Simulation summary

NbS2 (space group P-6m2), sheet, 1 layer / HSEsol / computed band gap: 0.0 eV; vs experiment: bulk NbS2 (P63/mmc): band gap = 0 eV (a metal, no gap)
hexagonal EuCdPb (space group P63mc), (11-20)-oriented surface, thickness t = 5.0 Å / HSE06 hybrid DFT (remark: doubtful) / computed band gap: 0.3 eV
tetragonal BaMg2AuAg (space group I4mm), (100)-oriented surface, thickness t = 4.5 Å / DFT-LDA / computed band gap: 0.0 eV
tetragonal Al8Si (space group I4/mmm), (101)-oriented surface, thickness t = 3.6 Å / HSE12 / computed band gap: 0.0 eV
cubic YAg2Al (space group Fm-3m), (110)-oriented surface, thickness t = 9.5 Å / HSE06 hybrid DFT / computed band gap: 0.0 eV
tetragonal V2MoO6 (space group P42/mnm) / HISS (remark: doubtful: the run may have ended in a false, metastable or unconverged electronic or spin state) / computed band gap: 0.3 eV
hexagonal Sc2TiB6 (space group P6/mmm) / DFT (PBEsol) / computed band gap: 0.0 eV
AuAg3 (space group C2/m), (010) surface, 5.7 Å film / r²SCAN+D3(BJ) / computed band gap: 0.0 eV